First-principles data

At the DFT-PBE level, AlPtLa in Pnma, no. 62 shows a density ρ of 9.09 g/cm^3, a decomposition energy ΔEd (compound minus competing phases) of -36 meV per atom, an E_coh of 5.45 eV per atom and a D(EF) of 0.54 per eV per atom.
At the DFT-r2SCAN level, Ag2RuO4 in Fd-3m shows a density ρ of 6.50 g/cm^3, a decomposition energy ΔEd (compound minus competing phases) of 63 meV per atom and an E_coh of 3.90 eV per atom.
At the r2SCANh level, Nb₃Hf₄Lu₃O₂₀ in P1̄, no. 2 shows an E_f of -3.58 eV per atom.
At the DFT-PBE level, FeTiSi in Ima2, no. 46 shows a site magnetic moment (max.) of 0.94 μB, a magnetisation μ0M of 0.04 T, an unsigned degree of spin polarisation at EF of 11 % and a FM stabilisation energy against the most favourable competing order of 1 meV per magnetic atom.
At the r2SCAN+rVV10 level, BiCaO₂Br in Cmcm, no. 63 shows a mean atomic volume of 19.4 Å^3/atom.
At the DFT-PBE level, cobaltkieserite (CoSO₄·H₂O) shows a calculated minimum direct energy gap of 0.64 eV.
According to r2SCAN+U, Fe₂CsF₇ in Cmmm, no. 65 has a net magnetization of 0.00 μB per atom.
According to HSEsol, GeSe₂ in Fdd2, no. 43 has a net magnetization of 0.00 μB per atom.
At the DFT-r2SCAN level, WV₂ in P3̄m1, no. 164 shows a mean atomic volume of 14.2 Å^3/atom.
According to DFT-PBE, LiSrO₆ in R3̄, no. 148 has a calculated band gap of 0.00 eV.
At the DFT-HSE06 level, NbInO₄ in P2/c, no. 13 shows a calculated minimum direct energy gap of 4.94 eV.
As measured, K3SbSe4 (R3c) has a volume of 31.74 Å³/atom (diffraction). At the DFT-PBE level, K₃SbSe₄ in I4̄3m, no. 217 shows a mean atomic volume of 33.9 Å^3/atom.